Computed values

We ran DFT (PBEsol) on LiBO2 (I-42d) (+0.75% biaxial strain in the (001) plane) and found that its strain perpendicular to the (001) plane is -0.850 %.

We ran r2SCAN meta-GGA on fluorite-type CoSi2 (at 10 GPa) and found that its atomic volume is 12.0 Å^3/atom. In the lab, CoSi2 (Fm-3m) at ambient pressure shows a volume of 12.87 Å³/atom (diffraction).